First-principles data

Crystal  Symmetry  Case  Theory  V/N [Å^3/atom]  measured
Pt5Au  P4/mmm  +2.4% biaxial strain in the (001) plane  HSE12  15.4  -
SrZrSO$_6$  P312  -  DFT-PBEsol  13.0  -
SrLaRu$_2$Sn$_2$  P4mm  -  MACE-MPA-0 (machine-learned potential)  25.9  -
ScHfN  P$\bar{6}$m2  -  PET-OMat-S (machine-learned potential)  15.6  -
cubic CdSe  F$\bar{4}$3m  -  PET-OMat-S+D3(BJ) (machine-learned potential)  28.7  CdSe (P63mc): volume 28.05 Å³/atom (diffraction)
RbMgScCl$_6$  P312  -  DFT-PBEsol  29.2  -
VRu$_2$Hg  Fm$\bar{3}$m  at 10 GPa  MS2  14.3  -
Sc$_2$O$_2$S  P$\bar{3}$m1  uniaxially strained by -3% along [0001]  DFT-r2SCAN  13.4  unstrained Sc2O2S (P63/mmc): volume 13.43 Å³/atom (diffraction)
CuHg2BS4  I-4  -  DFT-r2SCAN  19.3  -
AuAgBr6  R-3  -  DFT-r2SCAN  28.9  -
Mg$_4$BeSe$_2$Te$_3$  Imm2  -  MACE-MPA-0 (machine-learned potential)  28.9  -
Ti$_3$Ag$_5$  Amm2  -  DFT-r2SCAN  17.1  -